Calculations on MoB4 in Immm with r2SCAN meta-GGA yield an average volume per atom of 8 Å³ per atom. Calculations on ordered Hf0.25Zr0.5Ti0.25O2 in #82 with SevenNet-0 (machine-learned potential) yield an average volume per atom of 11 Å³ per atom. With r2SCAN meta-GGA, we obtain for theta-TaN in P-6m2 an average volume per atom of 11 Å³ per atom. In the lab, it shows a volume of 10.78 Å³/atom (diffraction). With GGA-PBEsol, we obtain for MnP-type PdSi in Pnma an average volume per atom of 15 Å³ per atom. In the lab, PdSi (Pnma) shows a volume of 14.51 Å³/atom (diffraction). Calculations on Ti3CN2 in #71 with GGA-PBE yield an average volume per atom of 10 Å³ per atom. With GGA-PBEsol, we obtain for Ga2AlN3 in #6 an average volume per atom of 11 Å³ per atom. With GGA-PBE, we obtain for fcc Co an average volume per atom of 11 Å³ per atom. In the lab, Co (Fm-3m) shows a volume of 11.17 Å³/atom (diffraction). With GGA-PBEsol, we obtain for ordered Al0.8Ga0.2As in #8 an average volume per atom of 23 Å³ per atom. Calculations on zinc-blende Si0.5Ge0.5 with GGA-PBEsol yield an average volume per atom of 21 Å³ per atom. With GGA-PBEsol, we obtain for ordered ZnS0.5Se0.5 in #26 an average volume per atom of 21 Å³ per atom. Calculations on ordered Ge0.5Sn2Si0.5N4 in #6 with GGA-PBEsol yield an average volume per atom of 15 Å³ per atom. With MACE-MPA-0+D3(BJ) (machine-learned potential), we obtain for hexagonal GaS an average volume per atom of 22 Å³ per atom. When it is measured, the volume is 21.57 Å³/atom (diffraction). With PET-MAD-S 1.6 (machine-learned potential), we obtain for GeSi5 in #44 an average volume per atom of 21 Å³ per atom. With GGA-PBEsol, we obtain for AuGaAl in #99 an average volume per atom of 18 Å³ per atom. With LAK, we obtain for Sn3SiC4 in P-43m an average volume per atom of 15 Å³ per atom. Calculations on HfGeO4 in #65 with MACE-MPA-0 (machine-learned potential) yield an average volume per atom of 11 Å³ per atom. Experimentally, HfGeO4 (I41/a) has a volume of 10.34 Å³/atom (diffraction). With PET-OMAD-S (machine-learned potential), we obtain for Cd3Se2Te in #36 an average volume per atom of 30 Å³ per atom. With r2SCAN meta-GGA, we obtain for GeSi2O6 in #21 an average volume per atom of 14 Å³ per atom. Calculations on PbGe in #216 with GGA-PBE yield an average volume per atom of 33 Å³ per atom. Calculations on ordered Al0.375In0.125Ga0.5As in #160 with MACE-MPA-0 (machine-learned potential) yield an average volume per atom of 24 Å³ per atom. With r2SCAN meta-GGA, we obtain for Ba2AlNbO6 in #123 an average volume per atom of 13 Å³ per atom. With GGA-PBEsol, we obtain for ordered Ba2ZnAs0.5P0.5Bi in #8 an average volume per atom of 33 Å³ per atom. Calculations on α-cristobalite SiO2 in #92 with non-SCC DFTB (tight binding) yield an average volume per atom of 14 Å³ per atom. In the lab, it shows a volume of 14.40 Å³/atom (338 K, diffraction). With r2SCAN meta-GGA, we obtain for B1 HfN (remark: doubtful: two programs disagree under PBEsol) an average volume per atom of 11 Å³ per atom. Measurements on it find a volume of 11.53 Å³/atom (diffraction). With PBE+D3(BJ), we obtain for GeCrTe3 in #148 an average volume per atom of 26 Å³ per atom. Experimentally, it has a volume of 27.36 Å³/atom (270 K, diffraction). Calculations on Lu2PBi in #166 with MACE-MPA-0 (machine-learned potential) yield an average volume per atom of 25 Å³ per atom. With Stillinger-Weber (force field), we obtain for ordered Zn0.2Cd0.8S0.8Se0.2 in #8 an average volume per atom of 24 Å³ per atom. With optB88-vdW, we obtain for TiF2Cl2 in Cmmm an average volume per atom of 23 Å³ per atom. Calculations on ordered AlIn0.5Ga0.5O3 in #146 with SevenNet-l3i5 (machine-learned potential) yield an average volume per atom of 10 Å³ per atom. Calculations on ordered Ta0.5Nb0.5B in #38 with SevenNet-l3i5 (machine-learned potential) yield an average volume per atom of 11 Å³ per atom. With GGA-PBE, we obtain for CsCl-type RuAl an average volume per atom of 14 Å³ per atom. When it is measured, the volume is 13.39 Å³/atom (diffraction). With PET-OMat-S (machine-learned potential), we obtain for Pb3Sn2Se5 in #12 an average volume per atom of 29 Å³ per atom.